compound, space group, system, experimental value, functional, remark, result
Sc4Ir3, R-3m, "(0001)-oriented surface, film thickness 7.3 Å", -, DFT-PBEsol, -, density of states within about 0.2 eV of the Fermi level 0.582 states/eV per atom
Au2Cu, I4/mmm, "(001)-oriented surface, film thickness 21.9 Å", -, DFT-PBEsol, -, surface energy 1.0 J/m2
BaIrPdIn2, P4/nmm, "neutral In on the Ir site, 30-atom host supercell", -, DFT (r2SCAN), -, mean outward shift of the defect site's first shell of neighbours 0.218 Å; largest shift of a host atom 0.395 Å
GaAlNP, Pmn2_1, "Mn-on-Al substitution, 25% Mn doping", -, DFT (r2SCAN), -, lattice constant a 3.401 Å; lattice constant b 6.308 Å; lattice constant c 5.619 Å; mean distance from the doped site to its nearest neighbour 1.985 Å; change in volume per atom -1.111 %
ordered Ge0.125Si0.875, Pmn2_1, -, -, hybrid DFT (HSE06), -, calculated widest gap near the Fermi level 1.108 eV; calculated gap between filled and empty levels 1.108 eV
PbMnBr4, P2/m, "two-dimensional structure, 3L", -, rVV10, -, ionization energy 6.3 eV
In3PAs2, P2_1, "neutral missing In atom (site 2 of 3), 24-atom host supercell", "undoped In3PAs2 (alloy, F-43m): band gap 0.7 eV (0 K, transmission edge and photoluminescence)", hybrid DFT (HSE06), -, calculated widest gap near the Fermi level 0.649 eV; calculated gap between filled and empty levels 0.000 eV
HfTi2V2N5, I4/mmm, -, -, DFT-PBEsol, -, formation energy -1.6 eV/atom
GaAlS3, Pnma, "(010)-oriented surface, film thickness 3.6 Å", -, DFT (LDA), -, calculated band gap 2.5 eV
YTiIr2Al, I-4m2, "(100)-oriented surface, film thickness 6.0 Å", -, r2SCAN+SOC, -, calculated band gap 0.0 eV
Sr4Al2InPbBi8, Pmm2, -, -, DFT-PBEsol, doubtful: the cell and its end members may not have kept one structure, energy of mixing from Sr2AlInBi4 and Sr2AlPbBi4 in the Pmma structure -1.754 meV/atom
ordered Sc2S0.5Te2.5, C2/m, "(010)-oriented surface, film thickness 7.8 Å", -, HSE03, -, ionization energy 5.0 eV
KNaNbOF5, P4/nmm, -, -, SevenNet-l3i5 (machine-learned potential), -, formation energy -3.0 eV/atom
BaSr2O3, Immm, "(100)-oriented surface, film thickness 7.4 Å", -, DFT (r2SCAN), -, ionization energy 3.1 eV
Co5Pd4Ni3, Cm, "neutral missing Co atom (next to 6 Co, 1 Ni and 5 Pd), 36-atom cell, chemical potentials of the pure elements", -, DFT-PBEsol, -, formation energy 1.4 eV
Hf2Ti5N7, R-3m, "O-on-N substitution (site 1 of 4), 14.3% O doping", -, MS-B86bl, -, density of states within about 0.4 eV of the Fermi level 0.391 states/eV per atom
Ti2ZrMoC4, R3m, "neutral C vacancy (next to 3 Mo and 3 Zr), 32-atom cell, from the pure elements", -, BLYP, doubtful: it includes the strain energy of another functional's geometry, formation energy 0.0 eV
Na2YScSe4, P2/m, -, -, hybrid DFT (HSE06), -, calculated widest gap near the Fermi level 2.434 eV; calculated gap between filled and empty levels 2.434 eV
SrZnSbF, P4/nmm, "neutral missing Sb atom, 32-atom cell, chemical potentials of the pure elements", -, DFT-PBEsol, doubtful, formation energy 1.7 eV
Sn2Ge5, P-1, -, -, hybrid DFT (HSE06), -, density of states within about 0.4 eV of the Fermi level 0.032 states/eV per atom
KCO2H, Cmcm, "(100)-oriented surface, film thickness 8.8 Å", -, DFT (LDA), -, ionization energy 6.8 eV
Cu2ZrS3, P2_1/m, -, -, rVV10, -, lowest optical phonon at the zone centre (negative if imaginary) 14.62 cm⁻¹
InGaAlP3, Cc, "(010)-oriented surface, film thickness 11.9 Å", -, HISS, doubtful: it includes the strain energy of another functional's geometry, surface energy 1.0 J/m2
RhSbSe4, C2/m, -, -, N12, -, calculated smallest direct gap 0.650 eV